At the HSE06+D3(BJ) level, a two-dimensional structure of WSeTe (C2/m, monoclinic) (4 ML) shows a DOS near EF (about ±0.2 eV) of 0.180 states/eV per atom. According to GAM, a Pb_{i}[0] center in PbSrTeO6 (P312, trigonal) (relative to the pure elements, supercell of 27 atoms) has a formation energy E_f of 0.7 eV. At the HSE12s level, the (100) facet of Ni5Pd2Fe (I4/mmm, tetragonal) (film 3.6 angstroms in thickness) shows an electron work function of 4.4 eV. At the MACE-MPA-0 (machine-learned potential) level, Sc8Se3S3 (C2/m) shows a polycrystalline shear modulus in the Voigt-Reuss-Hill approximation of 39.31 GPa, a Hill-averaged Young's modulus of 100.0 GPa, a maximum phonon frequency at Γ (simulation cell) of 337.2 cm⁻¹, an E_mix (ref. Sc4S3 and Sc4Se3, both Cmmm) of 17.35 meV/atom, a Hill-averaged Poisson ratio of 0.272 and a longitudinal wave speed cL in a polycrystal of 5.625 km s⁻¹. At the DFT-PBEsol level, monoclinic zinc tungstate shows a cell volume per atom of 11 A^3/atom. In experiments on it, the volume is 11.03 Å³/atom (diffraction). According to DFT-r2SCAN, a slab model of the (110) surface of Al5Ni2Pt2Rh (ca. 8 Å thick, in the ordered crystal's own setting, outermost Pt sites occupied by Ag) has a DOS near EF (about ±0.2 eV) of 0.423 states/eV per atom. At the DFT-HSE06 level, Mn substituting for Cu in Rh2CuAl (Fm-3m) (1 in 8) shows a DOS near EF (about ±0.4 eV) of 0.459 states/eV per atom, a spin polarization near EF of -0.75 %, a total spin magnetic moment of the cell of 5.281 μB and a largest local spin magnetic moment μ_spin of 4.175 μB. According to PBEsol+DMFT, CoIrTi6 (I4/mmm, tetragonal) has a largest paramagnetic-state d-shell local moment at long times of 0.579 μB, a largest unscreened (instantaneous) d-shell local moment of 1.672 μB and a quasiparticle mass renormalization of 1.416. According to r2SCAN+rVV10, a two-dimensional structure of YHBrI (P-3m1, trigonal) (layer count 1) has a cleaving energy of 0.2 J m⁻². According to LAK, the (110) facet of potassium fluoride (Pm-3m, cubic) (film 13.5 angstroms in thickness) has a valence band maximum below the vacuum level of 5.9 eV. As measured, KF (Fm-3m) has an ionisation energy of 10.44 eV (photoelectric threshold). According to DFT-HSE06, the (110) facet of InZnLa2 (P4/mmm, tetragonal) (film 8.0 angstroms in thickness) has a DOS near EF (about ±0.2 eV) of 0.786 states/eV per atom. According to rev-vdW-DF2, PtPd3K4Rb2Cs2Te8 (P1, triclinic) has a harmonic average of the effective mass of holes over crystal directions of 0.700 m0. According to DFT-HSE06, the (100) facet of ordered Ga0.4Al0.6As0.6Sb0.4 (Imm2, orthorhombic) (film 8.3 angstroms in thickness) has a calculated lowest direct band-gap energy E_dir of 1.485 eV. According to DFT-HSE06, the (010) facet of WMg3O6 (P21/c, monoclinic) (film 10.6 angstroms in thickness) has a calculated lowest direct band-gap energy E_dir of 4.383 eV. At the DFT-r2SCAN level, a Re_{Sr} center in strontium orthostannate (P42/ncm, tetragonal) (1/8 substitution) (remark: doubtful: the cell isn't fully relaxed) shows a total spin magnetic moment of the cell of 3 μB and a largest local spin magnetic moment μ_spin of 1.575 μB. According to TM, Ti2N2O (Cmc21, orthorhombic) (remark: doubtful: it includes the strain energy of another functional's geometry) has an E_form of -1.8 eV atom⁻¹.